DFT results

SiS2 in #154, 4.5 GPa | HISS | calculated bandgap 3.70 eV
Ga3PAs2 in Cmc21 | AK13 | calculated bandgap 1.80 eV
RbBeP in #194, in the KBeP lattice | sX-LDA | calculated bandgap 1.22 eV
In2S3 in #12 | DFT-r2SCAN | calculated bandgap 1.33 eV [lab value: In2S3 (β, I41/amd): band gap = 2.0 eV (direct)]
BeCu2BrCl3 in #8, -0.8% (010) biaxial strain | DFT-HSE06 | calculated bandgap 3.87 eV
Ag2CdGeS3Se in #8 | LC-ωPBE | calculated bandgap 6.21 eV
Ta2MoAu in Fm-3m | DFT-HSE06 | calculated bandgap 0.00 eV
NbZr2TiN4 in #25, in the HfZr2TiN4 lattice | DFT-HSE06 | calculated bandgap 0.00 eV
TiRh2Sn in #69 | DFT-PBEsol | calculated bandgap 0.00 eV
BaRh2GeAs in #42 | LDA (VWN) | calculated bandgap 0.00 eV
Zr2AuCu in #123 | HISS | calculated bandgap 0.00 eV
BeZn3Se4 in #160 | SOGGA | calculated bandgap 1.53 eV
HgInBr in #216, in the HgInI lattice | DFT-r2SCAN | calculated bandgap 1.69 eV
BaTi2P2 in #139 | DFT-r2SCAN | calculated bandgap 0.00 eV
MgO in Fm-3m, +2.4% biaxial strain in the (110) plane | DD-r2SCANH | calculated bandgap 7.91 eV [lab value: unstrained MgO (Fm-3m): band gap = 7.8 eV]
BSi2As in #122, (001) plane strained biaxially by +1.5%, remaining dimensions unchanged | DFT-HSE06 | calculated bandgap 0.65 eV